omega-phase Zr: theory against experiment

Lattice constant c: calculated: r²SCAN 3.157 Å; PBE 3.149 Å; PBEsol 3.11 Å; LDA 3.085 Å | lab: 3.109 Å (ω, hP2, metastable, decompressed)
Superconducting temperature: calculated: r²SCAN, by Allen and Dynes formula 2.1 K; r²SCAN, by McMillan's formula 2.1 K; r²SCAN 1.9 K | lab: 0.65 K (ω, retained after high-pressure transformation); 0.72 K (ω)
Poisson's ratio: calculated: LDA 0.323; MEAM (force field) 0.37; EAM (force field) 0.372; r²SCAN 0.277; PW91 0.302; PBE 0.297; PET-MAD-S 1.6 (machine-learned potential) 0.272; CHGNet 0.3.0 (machine-learned potential) 0.45; PBEsol 0.306; PET-OMat-S (machine-learned potential) 0.304 | lab: 0.311 (ultrasonic velocities)